Calculations on La₃CoGa₃Ge₂(101̄0) in P6̄2m, no. 189 (film thickness 12.4 Å) with HSE yield a computed band-gap energy of 0.00 eV. Calculations on Ga (gallium) in Cmcm, no. 63 with HSE yield a computed band-gap energy of 0.00 eV. In the lab, Ga (Cmce) shows a band gap of 0 eV (a metal, no gap).